Computed values

Br2 Cl1 Na1 (P4/mmm, No. 123) | PBEsol | density: 2.878 g/cm³ | mean distance to the nearest neighbour: 2.567 Å | lattice constant a: 3.937 Å | lattice constant c: 8.126 Å | mean distance from the Na site to its 4 nearest neighbours: 2.784 Å
Cd1 S2 Zn1 (R3m, No. 160), cell parameters taken from CdZnSe2 | PBE (remark: without LO-TO splitting) | highest zone-center phonon frequency: 253 cm-1
AlTaO4 (P-4m2), on the lattice of ScTaO4 | PBE | mean distance to the nearest neighbour: 1.955 Å | mean distance from the Al site to its 4 nearest neighbours: 1.963 Å
gamma-TiAl, uniaxial strain ∥ [100]: -1% | MACE-MPA-0 (machine-learned potential) | lowest optical phonon at the zone centre (negative if imaginary): 225.5 cm⁻¹
beta-LiVAsO5, uniaxial strain ∥ [100]: +1.5% | PBE | lattice constant a: 7.804 Å | lattice constant b: 6.511 Å | lattice constant c: 7.528 Å | density: 3.695 g/cm³ | mean distance to the nearest neighbour: 1.742 Å | shortest distance from Li to its first shell of neighbours: 2.049 Å; vs lab value: LiVAsO5 (Pnma): a = 7.592, b = 6.471, c = 7.422 Å (diffraction, on the paper's own axes)
LiGaBr4 (Cmmm) | PBE+D3(BJ) (remark: doubtful) | mean electronic relative permittivity: 4.723 | long-wavelength refractive index (mean over directions): 2.173
Li2N2S3O3 (C2), +2% uniaxial strain along [100] | LDA (remark: doubtful) | longest distance from Li to its first shell of neighbours: 2.252 Å
LaAlO3 (Cmcm) | PBEsol | volume: 14.5 Å³/atom; vs lab value: LaAlO3 (Pm-3m): volume = 11.11 Å³/atom (diffraction)
YSc2Ga2N5 (R-3m) | PET-OMat-S (machine-learned potential) | formation energy: -1.09 eV/atom
Zr2Al (I4/mcm), +1% biaxial strain in the (001) plane | r2SCAN | volume: 21.2 Å³/atom
Mg2 O5 Zn3 (Imm2, No. 44), under uniaxial strain of -4.5% in the [100] direction, other dimensions fixed | PBE (remark: doubtful) | hole mass (harmonic mean over directions): 0.816 m_e
Mg1 Se2 Sr1 (R-3m, No. 166), (0001) plane strained biaxially by +1.5%, remaining dimensions unchanged | HSE06@PBE | calculated band gap: 3.09 eV
Ge5 N8 Si1 (Pm, No. 6), uniaxial strain ∥ [010]: +1.6% | PET-OMAD-S (machine-learned potential) | volume: 12.1 Å³/atom
Fe3Pt2Ni3 (Pmmm) | EAM (force field) | volume: 11.7 Å³/atom
Eu1 O3 Ti1 (Pm-3m, No. 221), uniaxial strain ∥ [110]: +2% | PBE | net magnetic moment: 1.37 μB/atom; vs lab value: unstrained Eu1 O3 Ti1 (perovskite, slightly tetragonal at low temperature, I4/mcm): saturation moment per atom = 1.346 μB (powder, SQUID magnetometry)
In3 N7 Sc4 (C2/m, No. 12), under uniaxial strain of +2% in the [010] direction, other dimensions fixed | optB88-vdW | calculated band gap: 1.42 eV
Mg10GeBi (C2) | PBE (remark: doubtful: the k-mesh, or the interpolation on it, may be too coarse) | density of states within about 0.4 eV of the Fermi level: 0.442 states/eV per atom
Ga1 In3 O6 (R3, No. 146), ε_biax = +1.6% in the (10-10) plane | PBEsol | mean electron effective mass: 0.15 m_e
Co5 Ni1 Pd2 (P3m1, No. 156), ε_biax = -1.5% in the (0001) plane | r2SCAN | net magnetic moment: 1.27 μB/atom
Mg3 Se1 Te2 (I-4m2, No. 119) | PBEsol | calculated smallest direct gap: 2.090 eV
In9 La2 Sc1 (P-3m1, No. 164), ε_biax = +2% in the (0001) plane | WC | density of states within about 0.4 eV of the Fermi level: 0.498 states/eV per atom
Ge1 Mn3 (P6_3/mmc, No. 194) | PBEsol | density of states within about 0.2 eV of the Fermi level: 1.279 states/eV per atom | spin polarisation near the Fermi level: 51.12 % | largest spin moment on one atom: 1.465 μB; vs lab value: ordered moment = 2.2 μB (hexagonal, breathing kagome, for Mn, 10 K, polarized neutron diffraction)
Lu1 O4 Ta1 (P2_1/c, No. 14) | r2SCAN+rVV10 (remark: doubtful) | hole mass (harmonic mean over directions): 2.734 m_e
NiAs-type NiTe (P6_3/mmc, No. 194) | PBE | density of states within about 0.2 eV of the Fermi level: 0.601 states/eV per atom | mean Fermi velocity: 4.881 10⁵ m/s
Ni1 Pd3 Pt4 Si8 (Pm, No. 6), ε_biax = +1% in the (001) plane | PBEsol | volume: 14.6 Å³/atom
Ba2 Fe1 O6 Ta1 (P4/mmm, No. 123), strained +4.5% in shear between [001] and [110] | LDA | density of states within about 0.2 eV of the Fermi level: 0.264 states/eV per atom | spin polarisation near the Fermi level: -42.25 % | largest spin moment on one atom: 2.731 μB | energy relative to the unstrained cell: 8.888 meV/atom | shear stress: 4.978 GPa
SrRuO3 (Imma), -1.5% biaxial strain in the (001) plane | PBEsol | net magnetic moment: 0.35 μB/atom; vs lab value: unstrained SrRuO3 (orthorhombic): saturation moment per atom = 0.28 μB (low temperature)
Hf2 Se3 Te3 Zr1 (Cm, No. 8), uniaxial strain ∥ [010]: -2% | PBE+D3(BJ) | lattice constant a: 19.86 Å | lattice constant b: 3.721 Å | lattice constant c: 6.436 Å | density: 7.460 g/cm³ | mean distance to the nearest neighbour: 2.726 Å | shortest distance from Hf to its first shell of neighbours: 2.644 Å
Ge1 Sc2 Se2 Te2 (I-4m2, No. 119) | LDA | volume: 24.6 Å³/atom
rhombohedral Sb, uniaxial strain ∥ [11-20]: -2% | PBE | lowest optical phonon at the zone centre (negative if imaginary): 104.9 cm⁻¹
Ga2 O6 Sc1 Y1 (R32, No. 155), P = 4.5 GPa | r2SCAN | calculated smallest direct gap: 4.491 eV
C2 Ta1 Ti1 (R-3m, No. 166), uniaxial strain ∥ [1-100]: -0.8% | PBEsol | volume: 10.4 Å³/atom